DFT results

Ba3HfTi2O9 in Pmm2 | LAK (remark: doubtful) | harmonic mean of the directional hole effective masses 1.333 m_e
In2Ga2P3As in #25 | PBEsol | formation energy from the elements -0.27 eV/atom
WCrP2I2 in #187 | rev-vdW-DF2 | computed energy gap 0.00 eV
YInN2 in #123 | PBEsol | c33 301.0 GPa | c44 107.8 GPa
rock salt indium(III) nitride | PW91 | atomic volume 13.0 A^3/atom [lab value: InN (P63mc): volume 15.39 Å³/atom (diffraction)]
hafnium monosilicide (HfSi) in #62, in the unit cell of TiSi | r2SCAN | near-Fermi-level density of states (DOS, window half-width ≈ 0.2 eV) 0.174 states/eV per atom
Mn6GaSn in #187 | LDA (remark: not the ground state) | near-Fermi-level density of states (DOS, window half-width ≈ 0.2 eV) 1.564 states/eV per atom | spin polarisation near the Fermi level 49.23 % | largest single-site spin moment (m_max) 1.376 Bohr magnetons
AuCu9In2 in P3m1 | AM05 (remark: doubtful: it includes the strain energy of another functional's geometry) | formation energy from the elements 0.25 eV/atom
TaMoSe4 in #187, +1.6% [11-20] uniaxial strain, lateral dimensions fixed | rev-vdW-DF2 | near-Fermi-level density of states (DOS, window half-width ≈ 0.2 eV) 0.437 states/eV per atom
GdRu2BGe in #63 | PBE+U | atomic volume 16.4 A^3/atom
copper gallium oxide (CuGaO2) in #160, at 1.5 GPa | PBE | lattice parameter a 3.281 Å | unit-cell parameter c 15.90 Å | ρ 5.554 g/cc | mean nearest-neighbour (NN) spacing 1.919 Å | minimum first-shell distance around Ga 1.859 Å | maximum distance from Ga to its first-shell neighbors 1.980 Å [lab value: CuGaO2 (R-3m) at ambient pressure: density 6.034 g/cm³ (X-ray)]
2H-tin(IV) sulfide, strained +5.4% in shear between [1-100] and [0001] | PBE+D3(BJ) | mean nearest-neighbour (NN) spacing 2.574 Å | minimum first-shell distance around S 2.574 Å | maximum distance from S to its first-shell neighbors 2.591 Å